First-principles data

- As1 B3 Sb2 (P3m1, #156): LDA calculated largest eigenvalue gap in the neighborhood of the Fermi level 0.700 eV, calculated electronic gap between occupied and empty levels 0.700 eV
- trigonal GeSb₄Te₇, Cu at the Sb position (site 2 of 2), on 1 of 12 sublattice sites: HSE calculated largest eigenvalue gap in the neighborhood of the Fermi level 0.554 eV, calculated electronic gap between occupied and empty levels 0.000 eV; vs measured: GeSb4Te7 (amorphous): optical gap = 0.5 eV (film, optical transmission)
- Ag2 S4 Sn1 Zn1 (I4̄2m, #121), vanadium at the Sn position, on 1 of 4 sublattice sites: B3LYP calculated largest eigenvalue gap in the neighborhood of the Fermi level 1.765 eV, calculated electronic gap between occupied and empty levels 1.765 eV, net spin magnetic moment per cell 1 μB, maximum atom-resolved spin moment 1.049 μB
- Pt1 S1 Se1 (R3̄m, #166), vanadium at the Pt position, on 1 of 8 sublattice sites: B3PW91 (remark: doubtful: the moment doesn't fit the electron count, so bands are partly filled on this k-mesh) calculated largest eigenvalue gap in the neighborhood of the Fermi level 0.483 eV, calculated electronic gap between occupied and empty levels 0.000 eV, net spin magnetic moment per cell 1.25 μB, maximum atom-resolved spin moment 1.489 μB
- Cd6 S4 Se1 Te1 (P1, #1), Zn at the Cd position (next to 3 S and 1 Se), on 1 of 24 sublattice sites: HSE calculated largest eigenvalue gap in the neighborhood of the Fermi level 1.242 eV, calculated electronic gap between occupied and empty levels 1.242 eV
- AgNi2GaF8 (Cmmm), neutral F vacancy (3-fold site), 24-atom cell: HSE calculated largest eigenvalue gap in the neighborhood of the Fermi level 1.464 eV, calculated electronic gap between occupied and empty levels 1.037 eV, net spin magnetic moment per cell 7 μB, maximum atom-resolved spin moment 1.794 μB
- HfZr4Se10 (C2/m), P substituting for Se (site 3 of 5), 1 in 30: r2SCAN+D3(BJ) calculated largest eigenvalue gap in the neighborhood of the Fermi level 0.537 eV, calculated electronic gap between occupied and empty levels 0.000 eV
- C1 N4 Si2 (Pc, #7): HSE calculated largest eigenvalue gap in the neighborhood of the Fermi level 5.798 eV, calculated electronic gap between occupied and empty levels 5.798 eV
- 8H-SiC (P6₃mc, #186), Cd at the Si position (site 3 of 4), dopant: Cd, 3.12%: r²SCAN (remark: doubtful: the moment doesn't fit the electron count, so bands are partly filled on this k-mesh) calculated largest eigenvalue gap in the neighborhood of the Fermi level 0.776 eV, calculated electronic gap between occupied and empty levels 0.000 eV; vs measured: undoped SiC (8H, P63mc): band gap = 2.86 eV (indirect, exciton gap)
- Bi4 Mg1 O8 (P1̄, #2): HSE calculated largest eigenvalue gap in the neighborhood of the Fermi level 1.712 eV, calculated electronic gap between occupied and empty levels 1.712 eV
- Ca2SnO4 (Pbam), As substituting for Sn, 1 in 4: r²SCAN calculated largest eigenvalue gap in the neighborhood of the Fermi level 2.439 eV, calculated electronic gap between occupied and empty levels 0.000 eV; vs measured: undoped Ca2SnO4 (Pbam): band gap = 5.05 eV
- Ag1 C1 N1 O1 (Cmcm, #63), Cu at the Ag position, dopant: Cu, 25%: HSE06+D3 calculated largest eigenvalue gap in the neighborhood of the Fermi level 3.413 eV, calculated electronic gap between occupied and empty levels 3.413 eV; vs measured: undoped Ag1 C1 N1 O1 (Cmcm): optical gap = 4.0 eV (optical)
- Rb2PoBr6 (Fm-3m), Sb substituting for Po, 1 in 4: HSE calculated largest eigenvalue gap in the neighborhood of the Fermi level 1.442 eV, calculated electronic gap between occupied and empty levels 0.758 eV, net spin magnetic moment per cell 1 μB, maximum atom-resolved spin moment 0.206 μB
- Al3 As5 In5 P3 (Pm, #6), neutral As-on-P antisite defect (next to 3 Al and 1 In), 32 atoms/cell: HSE calculated largest eigenvalue gap in the neighborhood of the Fermi level 1.524 eV, calculated electronic gap between occupied and empty levels 1.524 eV
- F6 Mg1 Rb2 Zn1 (P4/mmm, #123): HSE12s calculated largest eigenvalue gap in the neighborhood of the Fermi level 8.323 eV, calculated electronic gap between occupied and empty levels 8.323 eV
- Sr2CuB2O6 (P21/c): LDA+U calculated largest eigenvalue gap in the neighborhood of the Fermi level 1.959 eV, calculated electronic gap between occupied and empty levels 1.413 eV
- Br2 I2 Pt1 (P1̄, #2): HSE06+D3(BJ) calculated largest eigenvalue gap in the neighborhood of the Fermi level 1.635 eV, calculated electronic gap between occupied and empty levels 1.635 eV
- Mg2 O4 Si1 (Cmc2₁, #36), Co at the Mg position (4-fold site), on 1 of 12 sublattice sites: HSE calculated largest eigenvalue gap in the neighborhood of the Fermi level 5.091 eV, calculated electronic gap between occupied and empty levels 5.091 eV, net spin magnetic moment per cell 3 μB, maximum atom-resolved spin moment 2.669 μB; vs measured: undoped Mg2 O4 Si1 (forsterite, Pnma): band gap = 8.4 eV (single crystal)
- tetragonal antiperovskite Li₂HOCl, neutral Cl monovacancy, 40 atoms/cell: B3PW91 calculated largest eigenvalue gap in the neighborhood of the Fermi level 4.265 eV, calculated electronic gap between occupied and empty levels 1.883 eV, net spin magnetic moment per cell 1 μB, maximum atom-resolved spin moment 0.013 μB
- Ge7 Si5 (Pm, #6): r2SCANh calculated largest eigenvalue gap in the neighborhood of the Fermi level 1.145 eV, calculated electronic gap between occupied and empty levels 1.145 eV
- Ni1 O6 Ta2 (P4₂/mnm, #136), Rh at the Ni position, on 1 of 4 sublattice sites: r²SCAN (remark: doubtful: the moment doesn't fit the electron count, so bands are partly filled on this k-mesh) calculated largest eigenvalue gap in the neighborhood of the Fermi level 1.242 eV, calculated electronic gap between occupied and empty levels 0.000 eV
- Al3 In2 P1 Sb4 (Imm2, #44), neutral P-on-Sb antisite defect (site 1 of 4), 50 atoms/cell: optB88-vdW calculated largest eigenvalue gap in the neighborhood of the Fermi level 0.351 eV, calculated electronic gap between occupied and empty levels 0.351 eV
- Br6 In1 Sn1 Y1 (P312, #149): DSH calculated largest eigenvalue gap in the neighborhood of the Fermi level 4.582 eV, calculated electronic gap between occupied and empty levels 4.582 eV
- BaZrAs2O8 (C2/m), Y substituting for Ba, 1 in 4: HISS calculated largest eigenvalue gap in the neighborhood of the Fermi level 6.277 eV, calculated electronic gap between occupied and empty levels 0.000 eV
- Ga3Al3P4As2 (Cm): DD-RSH-CAM calculated largest eigenvalue gap in the neighborhood of the Fermi level 2.250 eV, calculated electronic gap between occupied and empty levels 2.250 eV
- wolframite-type ScTaO₄: LDA calculated largest eigenvalue gap in the neighborhood of the Fermi level 4.038 eV, calculated electronic gap between occupied and empty levels 4.038 eV
- Ge5 Sn1 Te6 (Pm, #6), C at the Ge position (site 3 of 3), on 1 of 10 sublattice sites: HSE calculated largest eigenvalue gap in the neighborhood of the Fermi level 0.458 eV, calculated electronic gap between occupied and empty levels 0.458 eV
- Mg2 O5 W1 (Cmcm, #63), N at the O position (3-fold site), on 1 of 30 sublattice sites: HSE calculated largest eigenvalue gap in the neighborhood of the Fermi level 3.050 eV, calculated electronic gap between occupied and empty levels 3.050 eV, net spin magnetic moment per cell 1 μB, maximum atom-resolved spin moment 0.652 μB
- CdSnO3 (Pnma): ωB97X calculated largest eigenvalue gap in the neighborhood of the Fermi level 7.465 eV, calculated electronic gap between occupied and empty levels 7.465 eV; vs measured: band gap = 3.0 eV (powder)
- CaSnO3 (R-3), Pd substituting for Ca, 1 in 6: HSE calculated largest eigenvalue gap in the neighborhood of the Fermi level 3.120 eV, calculated electronic gap between occupied and empty levels 3.120 eV, net spin magnetic moment per cell 2 μB, maximum atom-resolved spin moment 1.420 μB; vs measured: undoped CaSnO3 (R-3): band gap = 4.4 eV (powder, optical absorption)
- S2 Se4 Sn2 Ti1 (P3̄m1, #164), P at the Se position (next to 3 Ti), on 1 of 16 sublattice sites: B3LYP (remark: doubtful) calculated largest eigenvalue gap in the neighborhood of the Fermi level 0.309 eV, calculated electronic gap between occupied and empty levels 0.000 eV, net spin magnetic moment per cell 0.000 μB, maximum atom-resolved spin moment 0.000 μB
- Mg1 S5 Se1 Zn5 (Cm, #8), neutral S self-interstitial, 36 atoms/cell: HSE calculated largest eigenvalue gap in the neighborhood of the Fermi level 2.612 eV, calculated electronic gap between occupied and empty levels 2.612 eV